Simulation summary

Compound; Symmetry; System; Method; Result; experimental value
Pb4CdSnS6; P-3m1; -; PET-MAD-S 1.6 (machine-learned potential); "Hill shear modulus 23.72 GPa; aggregate Young's modulus Y (VRH) 62.70 GPa; single-crystal elastic constant C11 84.00 GPa; single-crystal elastic constant C12 44.46 GPa; single-crystal elastic constant C13 46.42 GPa; single-crystal elastic constant C33 85.09 GPa"; -
rhombohedral InLuKCsCl6; R3; -; optB88-vdW; formation energy per atom -2.19 eV/atom; -
Ga2B2As3Sb; R3m; -; DFT (r2SCAN); bulk modulus K 89 GPa; -
orthorhombic V2Ti2CN3; Imm2; -; DFT (PBEsol); theoretical band gap 0.00 eV; -
monoclinic BiSc2SbSe4Te2; Cm; -; rVV10; theoretical E_g^dir 0.845 eV; -
triclinic K3RbI4Br2Cl2; P1; -; PET-MAD-S 1.6 (machine-learned potential); Debye temperature from elastic constants 123.4 K; -
rhombohedral TaS2 (tantalum disulfide); R-3m; shear strain of +6.75% between the [11-20] and [1-100] directions; HSE06+D3(BJ); "average Fermi velocity 6.871 10⁵ m/s; total energy per atom referenced to zero strain 20.42 meV/atom; τ_shear 4.957 GPa"; -
monoclinic Bi3In3Cd3SeS2; Cm; -; DFT (LDA); formation energy per atom -0.23 eV/atom; -
tetragonal CoIrCaSi2; I-4m2; -; DFT (PBEsol); lowest zone-center optical phonon frequency (negative if imaginary) 176.9 cm⁻¹; -
tetragonal Mg2KCsSb2; P4mm; -; DFT (PBEsol); lowest zone-center optical phonon frequency (negative if imaginary) 60.43 cm⁻¹; -
KSnSeS2; P1; -; DFT (r2SCAN); effective mass of electrons 0.67 mₑ; -
cubic NiHg; Pm-3m; biaxial ε_∥ = -2.25%, (001) plane; DFT (r2SCAN); volume per atom 15.0 Å^3/atom; unstrained NiHg (P4/mmm): volume = 13.98 Å³/atom (diffraction)